crystal & symmetry & case & theory & remark & result & expt. \\
\hline
CrHfCN & Cm & - & r2SCAN & - & largest spin moment on one atom 2.385 μB & - \\
Zr$_{2}$NbBi & No. 123 & (110) slab, 7.8 Å thick film & r2SCAN & - & density of states within about 0.2 eV of the Fermi level 1.067 states/eV per atom & - \\
Hf$_{2}$Se$_{3}$ & No. 163 & neutral Hf vacancy defect (site 2 of 3), supercell size: 40 atoms, chemical potential limit: Hf-rich & PET-MAD-S 1.6 (machine-learned potential) & - & defect formation energy 0.43 eV & - \\
TiSn$_{4}$S$_{5}$Se$_{5}$ & No. 8 & isolated sheet, 1 layer thick & r2SCAN+rVV10 & doubtful & electron affinity 5.72 eV & - \\
CsRbSb2S4 & C2 & - & HSE06 & - & calculated widest gap near the Fermi level 2.592 eV; calculated gap between filled and empty levels 2.592 eV & - \\
PbGeI$_{4}$ & No. 12 & isolated sheet, thickness of 4 layers & rVV10 & - & mean electron mass 0.23 m_e & - \\
Ba3AuAg3 & - & (100) film, about 11 Å thick (on the ordered crystal's own axes), with Cd for the outermost Ag & PBEsol & - & calculated band gap 0.00 eV & - \\
Rh$_{4}$CuZnGa$_{2}$ & No. 123 & neutral Rh on the Zn site, 32-atom supercell & HSE06 & - & density of states within about 0.4 eV of the Fermi level 0.386 states/eV per atom & - \\
FeCo$_{3}$PtNi$_{3}$ & No. 166 & Mn-on-Fe substitution, 1 of 4 replaced & PBEsol & - & density of states within about 0.4 eV of the Fermi level 1.161 states/eV per atom; spin polarisation near the Fermi level -47.50 %; net spin moment of the cell 39.96 μB; largest spin moment on one atom 3.322 μB & - \\
CaFeO3 & Pnma & neutral O vacancy (4-fold site), 40-atom cell & r2SCAN & - & net spin moment of the cell 31.87 μB; largest spin moment on one atom 3.561 μB & - \\
VF$_{3}$ & No. 62 & (001) slab, 7.8 Å thick film & PBEsol & - & surface energy 0.74 J/m2 & - \\
HfPtNiZn & F-43m & - & TM & doubtful: it includes the strain energy of another functional's geometry & energy of formation -0.63 eV/atom & - \\
Nb3Ir & Pm-3n & Re substituting for Nb, 1 in 24 & r2SCAN & - & density of states within about 0.4 eV of the Fermi level 0.721 states/eV per atom & - \\
GeSi13 & Imm2 & neutral Si vacancy (site 5 of 7), 70-atom cell & HSE06 & - & calculated gap between filled and empty levels 0.181 eV & - \\
LiTaIrAl & No. 216 & - & EV93 & - & mean electronic relative permittivity 19.59; long-wavelength refractive index (mean over directions) 4.426; birefringence (extraordinary less ordinary index) 0.000 & - \\
half-Heusler HfRuSb & - & (110) slab, 13.2 Å thick film & TM & doubtful: it includes the strain energy of another functional's geometry & surface energy 1.76 J/m2 & - \\
CrIr & No. 123 & (110) slab, 16.8 Å thick film & PBEsol & doubtful & spin polarisation near the Fermi level 6.48 %; largest spin moment on one atom 2.086 μB & - \\
Sc$_{2}$RhGa$_{8}$ & No. 65 & Hf-on-Sc substitution, 1 of 6 replaced & r2SCAN & - & substitution energy 0.58 eV & - \\
Cu$_{4}$P$_{4}$As$_{3}$N$_{5}$ & No. 1 & - & PET-MAD-S 1.6 (machine-learned potential) & - & shear modulus (Hill average) 50.13 GPa; Young's modulus (Hill average) 128.8 GPa; highest zone-centre vibration of the computed cell 1113 cm⁻¹; Poisson's ratio (Hill average) 0.285; longitudinal speed of sound in a polycrystal 5.735 km/s; transverse speed of sound in a polycrystal 3.144 km/s & - \\
Pt$_{5}$Zn$_{4}$Ga & No. 123 & (101) slab, 11.2 Å thick film & HSE06 & doubtful: it includes the strain energy of another functional's geometry & surface energy 1.69 J/m2 & - \\
Cd$_{2}$OSe & No. 36 & (110) slab, 7.2 Å thick film & r2SCAN & - & mean distance to the nearest neighbour 2.241 Å; distance between the film's outermost nuclei 7.148 Å; shortest distance between two atoms 2.083 Å & - \\
Co$_{3}$Pt$_{2}$Al & No. 123 & - & EAM (force field) & - & lowest optical phonon at the zone centre (negative if imaginary) 62.88 cm⁻¹ & - \\
Ra2LuMoO6 & Fm-3m & (110) surface, 5.9 Å film & r2SCAN & - & work function 3.15 eV & - \\
full-Heusler MnCo$_{2}$Ge & - & - & OFR2 & - & density of states within about 0.4 eV of the Fermi level 0.353 states/eV per atom; spin polarisation near the Fermi level 84.37 %; largest spin moment on one atom 3.091 μB & ordered moment 3.25 μB (for Mn, XMCD) \\
CdHg2Te3 & Cc & (010) surface, 6.9 Å film & PBEsol & - & electron affinity 4.00 eV & - \\
NbRuNiAl & No. 119 & - & r2SCAN & - & energy of formation -0.49 eV/atom & - \\
ReGa$_{3}$ & No. 136 & - & PBEsol & - & density of states within about 0.4 eV of the Fermi level 0.500 states/eV per atom & - \\
VPt$_{14}$Ni & No. 123 & neutral Pt vacancy defect (site 5 of 5), supercell size: 32 atoms, reference: pure elements & PBEsol & - & defect formation energy 1.35 eV & - \\
ordered HgS$_{0.75}$Se$_{0.25}$ & No. 156 & - & HISS & - & calculated widest gap near the Fermi level 0.493 eV; calculated gap between filled and empty levels 0.493 eV & - \\
BeHg$_{3}$S$_{4}$ & No. 1 & In-on-Hg substitution (site 3 of 3), 1 of 12 replaced & PET-MAD-S 1.6 (machine-learned potential) & - & substitution energy -1.23 eV & - \\
In$_{7}$PAsSb$_{5}$ & No. 1 & neutral As on the Sb site (site 3 of 5), supercell size: 28 atoms, reference: pure elements & PBEsol & - & defect formation energy -0.18 eV & - \\
beta-RbCrCl$_{3}$ & - & (110) slab, 12.0 Å thick film & GAM & not the ground state & ionization energy 3.97 eV & - \\